At the TASK level, PICl6 (#113) (at a pressure of 4 GPa) shows a reflectance (589 nm) of 11.03 %, a refractive index at 589 nm of 1.994, an imaginary part of the refractive index at 589 nm of 0.000, a refractive index at 193 nm of 1.499 and an imaginary part of the refractive index at 193 nm of 0.632. According to r²SCAN+rVV10, Ru5Rh (#12) (+2.4% equibiaxial strain in (001), other strain components zero) has a calculated band gap of 0.0 eV. According to MS2, Bi3In3ZrTe8 (#166) (remark: doubtful: it includes the strain energy of another functional's geometry) has a formation energy per atom of -0.3 eV/atom. At the DFT-HSE06 level, Ta3Zr2Fe2 (C2/m) (+2.4% biaxial strain in the (001) plane) shows a calculated band gap of 0.0 eV. At the r²SCAN+rVV10 level, TiCo2Ge (#221) shows a total magnetic moment per atom of 0.5 Bohr magnetons per atom. When TiCo2Ge (L2_1 Heusler, Fm-3m) is measured, the saturation moment per atom is 0.485 μB (5 K, SQUID magnetometry). According to GW (G0W0@PBEsol), C8H10N2 (#14) (at a pressure of 2 GPa) has a calculated min. direct gap of 8.967 eV. At the vdW-DF-cx level, PdPt4 (C2/m) shows a DOS within ~0.2 eV of EF of 1.839 states/eV per atom. At the DFT-r2SCAN level, Sr2VS4 (#139) shows a volumetric mass density of 3.695 g/cc, a mean nearest-neighbour (NN) spacing of 2.534 angstrom, a unit cell dimension a of 4.538 angstrom, a unit-cell parameter c of 15.47 angstrom and an average first-shell bond length around the S site of 2.356 angstrom.